Simulation summary

formula & space group & case & theory & volume per atom [Å³ per atom] & expt. \\
\hline
BaSiF6 & R-3 & - & vdW-DF3-opt1 & 13.3 & BaSiF6 (R-3m): volume = 13.08 Å³/atom (diffraction) \\
laitakarite (Bi$_{4}$Se$_{3}$) & - & -4.5% uniaxial strain along [1-100] & r2SCAN+D3(BJ)-ATM & 30.6 & unstrained Bi4Se3 (R-3m): volume = 30.08 Å³/atom (diffraction) \\
tetragonal ordered In$_{0.5}$Al$_{0.5}$YN$_{2}$ & #82 & - & hybrid DFT (HSE06) & 15.2 & - \\
orthorhombic CsKPdCl$_{4}$ (cesium potassium palladium chloride) & #47 & - & PET-MAD-S 1.6 (machine-learned potential) & 33.1 & - \\
tetragonal Hf-Pt-Pd compound HfPtPd$_{2}$ & #139 & - & DFT (LDA) & 15.2 & - \\
Ti3Au2NiGaAl2 & Amm2 & - & DFT (PBEsol) & 15.3 & - \\
1T-hafnium diselenide & - & at 3 GPa & HSE06+D3(BJ) & 22.1 & - \\
HfZr3C & Pm-3m & - & DFT (PBEsol) & 19.0 & - \\
trigonal ordered K$_{0.5}$Na$_{0.5}$ZnAs & #164 & - & SOGGA & 23.2 & - \\
Li$_{2}$Al$_{2}$Se$_{3}$Te & C2 & - & SevenNet-0+D3(BJ) (machine-learned potential) & 23.9 & - \\
CsK3NaH5 & Cm & - & PET-MAD-S 1.6 (machine-learned potential) & 22.8 & - \\
As4Se3 & R-3m & +1.5% uniaxial strain along [1-100] & rev-vdW-DF2 & 22.8 & - \\
2H-WSe2 & P63/mmc & - & GFN1-xTB (tight binding) & 18.9 & volume = 20.15 Å³/atom (diffraction) \\
tetragonal ordered Hf$_{0.75}$Ti$_{0.25}$C & #139 & - & r2SCAN+SOC & 11.9 & - \\
monoclinic cesium hydrogen sulfide & #11 & - & DFT (PBEsol) & 29.5 & - \\
GeS2 & P63mc & - & r2SCAN+D3(BJ)-ATM & 20.0 & GeS2 (I-42d): volume = 22.88 Å³/atom (diffraction) \\
tetragonal ordered Cd$_{0.5}$Hg$_{0.5}$O & #123 & - & hybrid DFT (HSE06) & 13.7 & Cd0.5Hg0.5O (C2/m): volume = 15.04 Å³/atom (diffraction) \\
trigonal TiTa$_{3}$C$_{2}$ (titanium tantalum carbide) & #156 & - & DFT (PBEsol) & 13.4 & - \\
BaZn & P4/mmm & - & BEEF-vdW & 35.3 & - \\
MgRh3B & Amm2 & - & hybrid DFT (HSE06) & 13.0 & - \\
tetragonal Ga$_{2}$STe$_{2}$ & #109 & - & MS-PBEl & 35.1 & - \\
cubic Mg$_{2}$Sc$_{6}$C (magnesium scandium carbide) & #225 & - & r2SCAN+rVV10 & 21.8 & - \\
monoclinic SnTi$_{2}$Se$_{6}$ (tin titanium selenide) & #12 & - & DFT (LDA) & 22.3 & - \\
HgMg3Te2Se2 & Cmm2 & - & DFT (PBEsol) & 30.0 & - \\